Simulation summary

rSCAN gives a nanosheet of W2S3Se (P2_1/m, No. 11) (2 layers) an ionization energy of 5.1 eV. MACE-MPA-0 (machine-learned potential) gives Ga substituting for Ge (Ga(Ge)) in CuTiGe (I4/mmm, No. 139) (1 in 18) a substitution energy of 0.5 eV. r2SCAN+D3(BJ) predicts that vanadium substituting for Ta in ZrTaS2Te2 (P3m1, No. 156) (1 in 4) has a lattice constant a of 3.689 Å, a lattice constant c of 12.70 Å, a mean distance from the doped site to its 3 nearest neighbours of 2.499 Å and a change in volume per atom of 0.928 %. r2SCAN gives Fe substituting for Si (Fe(Si)) in SiO2 (I-42d, No. 122) (6.25% Fe) a lattice constant a of 4.984 Å, a lattice constant c of 7.222 Å, a mean distance from the doped site to its 4 nearest neighbours of 1.771 Å and a change in volume per atom of 0.238 %. When CsK2Sb (Fm-3m) is measured, the ionisation energy is 1.93 eV (film, photoemission spectral response). r2SCAN gives a cubic CsK2Sb(110) slab (6.0 Å film) an ionization energy of 2.0 eV. When CrN (Fm-3m) is measured, the ordered moment is 2.4 μB (for Cr, in the orthorhombic phase below the Néel point, by neutron diffraction). r2SCAN gives B1 CrN (remark: not the ground state) a density of states within about 0.4 eV of the Fermi level of 0.485 states/eV per atom, a spin polarisation near the Fermi level of 84.80 % and a largest spin moment on one atom of 2.620 μB. r2SCAN gives Nb5Ru (P4/mmm) a density of states within about 0.2 eV of the Fermi level of 0.735 states/eV per atom. LDA predicts that a neutral interstitial O atom (O(i)) in Ag2CuAlSe4 (I-4, No. 82) (32-atom cell) has a density of states within about 0.4 eV of the Fermi level of 0.610 states/eV per atom. HISS predicts that a film, in (100) orientation, of SrMgPd (about 8 Å thick, with Ni for the outermost Pd) has a work function of 3.5 eV. HSE06 gives CoNiCu2 (P-6m2) a computed band gap of 0.0 eV. r2SCAN+rVV10 gives the (110) surface of Ba4SrAu5 (P4/mmm) (11.0 Å film) a density of states within about 0.2 eV of the Fermi level of 0.879 states/eV per atom. r2SCAN predicts that a neutral F vacancy (V(F)) (site 1 of 3) in AgRhF5 (C2/c, No. 15) (28-atom cell, from the pure elements) has a defect formation energy of 3.3 eV.